Computed values

We ran HSE06@PBE on HgZnSnS4 in I-4 (uniaxially strained by -4.5% along [110], zero transverse strain) and found that its calculated E_gap is 2.06 eV. When PdNi3Ge4 in Pm is calculated with PBEsol, the smallest first-neighbour distance of palladium is 2.421 Å and the distance from Pd to its farthest first-shell neighbor is 2.831 Å. When NbO2 (niobium dioxide) in C2/m is calculated with PBE, the average volume per atom is 13.8 Å³ per atom. When NbO2 (I41/a) is measured, the volume is 11.69 Å³/atom (diffraction). When ceria (CeO2) in Fm-3m (+2% uniaxial strain along [110]) is calculated with PBE+D3(BJ), the lowest Γ-point phonon frequency excluding acoustic modes (imaginary reported as negative) is 282.8 cm-1. When CrB-type yttrium monosilicide (ε_biax = +1.2% in the (100) plane) is calculated with LDA, the DOS within ~0.2 eV of EF is 0.572 states/eV per atom and the average electron speed at the Fermi level is 4.121 10⁵ m/s. We ran PBE on CsCl-type PdAl and found that its C44 is 80.53 GPa, its Poisson's ratio (Voigt–Reuss–Hill average) is 0.352, its polycrystalline P-wave velocity is 5.417 km/s, its transverse acoustic velocity vT in polycrystalline form is 2.589 km/s and its Debye temperature from elastic constants is 354.6 K. When rock-salt germanium selenide in Fm-3m (P = 4.5 GPa) is calculated with PW91, the average volume per atom is 21.3 Å³ per atom. When GeSe (Pnma) at ambient pressure is measured, the volume is 22.91 Å³/atom (diffraction). We ran rev-vdW-DF2 on FeTe (iron telluride) in Cmme and found that its distance from Te to its farthest first-shell neighbor is 2.532 Å. When CdZnTe2 in R3m is calculated with r2SCAN, the formation enthalpy is -0.54 eV atom⁻¹. When Pb3HgSe4 in R3m is calculated with LDA, the hole effective mass mh* harmonically averaged over directions is 0.424 m₀. We ran PBEsol on L12 LuAl3 in Pm-3m (+1% biaxial strain in the (001) plane) and found that its lowest Γ-point phonon frequency excluding acoustic modes (imaginary reported as negative) is 176.7 cm-1. When Fe2Ni3 in R-3m is calculated with r2SCAN+rVV10, the magnetization M is 1.51 μ_B/atom. As measured, Fe0.4Ni0.6 (alloy, Fm-3m) has a saturation moment per atom of 1.5 μB (magnetisation). When cubic perovskite potassium magnesium hydride is calculated with PBEsol, the unit-cell parameter a is 3.969 Å, the crystallographic density Dx is 1.764 g/cm³, the average distance from each atom to its closest neighbor is 2.149 Å, the smallest first-neighbour distance of hydrogen is 1.985 Å and the distance from H to its farthest first-shell neighbor is 1.985 Å. Experiment gives KMgH3 (Pm-3m) a = 4.025 Å (perovskite). When RuCoNiSi6 in I4mm is calculated with r2SCAN, the unit-cell parameter a is 3.773 Å, the unit-cell edge length c is 16.89 Å, the crystallographic density Dx is 5.349 g/cm³, the average distance from each atom to its closest neighbor is 2.319 Å, the smallest first-neighbour distance of cobalt is 2.285 Å and the distance from Co to its farthest first-shell neighbor is 2.313 Å. We ran PBE on Sn3Si5 in R3m and found that its crystallographic density Dx is 3.973 g/cm³, its average distance from each atom to its closest neighbor is 2.464 Å, its unit-cell parameter a is 4.186 Å, its unit-cell edge length c is 41.03 Å and its mean Sn-site bond distance (CN = 4) is 2.637 Å. When InGaO3 in R-3 (+2% biaxial strain in the (0001) plane) is calculated with PBEsol+D3(BJ), the strain energy is 10.33 meV per atom and the mean in-plane stress σ∥ (positive = tensile) is 7.499 GPa. When theta-CuGa2 in P4/mmm (-0.75% biaxial strain in the (001) plane) is calculated with vdW-DF-cx, the average volume per atom is 15.3 Å³ per atom. Experimentally, unstrained CuGa2 (P4/mmm) has a volume of 15.59 Å³/atom (diffraction). We ran PBEsol on BaSnO2S in P4/mmm and found that its average volume per atom is 17.8 Å³ per atom. We ran PBE on SiGa in I-4m2 and found that its average volume per atom is 17.2 Å³ per atom. When B4N3P in Imm2 is calculated with GFN1-xTB (tight binding), the average volume per atom is 10.1 Å³ per atom. We ran HSE06 on rutile ZnF2 in P42/mnm (at 2.5 GPa) and found that its calculated E_gap is 6.09 eV. As measured, ZnF2 (P42/mnm) at ambient pressure has a band gap of 7.0 eV. When BaPbSn2O6 in P4/mmm (+0.5% strain applied along the [100] axis) is calculated with PBEsol, the unit-cell edge length c is 8.194 Å, the crystallographic density Dx is 8.116 g/cm³, the average distance from each atom to its closest neighbor is 2.217 Å, the smallest first-neighbour distance of tin is 2.027 Å, the distance from Sn to its farthest first-shell neighbor is 2.070 Å and the average strain perpendicular to the loading direction is -0.122 %. We ran PBEsol+D3 on antifluorite lithium sulfide in Fm-3m and found that its calculated E_gap is 3.57 eV. We ran PBE on HfWO5 in I4mm and found that its calculated smallest direct gap is 1.438 eV. We ran HSE06 on Y2PbZrO6 in R32 and found that its calculated smallest direct gap is 2.995 eV. When Hf3Ti2Ga3 in P6_3/mcm ((0001) in-plane biaxial strain of +2.4%, no out-of-plane cell relaxation) is calculated with LDA (remark: doubtful: the average over energy may be far from the value at the Fermi level itself, and can even change the other way), the DOS within ~0.4 eV of EF is 0.948 states/eV per atom. When Mg4SSe2Te in P3m1 is calculated with PET-OMAD-S (machine-learned potential), the C44 is 8.61 GPa, the Poisson's ratio (Voigt–Reuss–Hill average) is 0.383, the polycrystalline P-wave velocity is 4.323 km/s, the transverse acoustic velocity vT in polycrystalline form is 1.880 km/s and the Debye temperature from elastic constants is 211.2 K. We ran PBE on CsCl-type ruthenium monosilicide and found that its DOS within ~0.2 eV of EF is 0.131 states/eV per atom. When Sr2MgReO6 in Fm-3m is calculated with PBEsol, the magnetization M is 0.09 μ_B/atom. When HgCd2S2Se in P3m1 is calculated with PBE, the average volume per atom is 27.7 Å³ per atom. We ran AM05 on AgAlTe2 (silver aluminum telluride) in Amm2 (remark: doubtful: it includes the strain energy of another functional's geometry) and found that its formation enthalpy is -0.08 eV atom⁻¹. When V7Fe3B8 in P6/mmm is calculated with PBE, the average volume per atom is 9.2 Å³ per atom.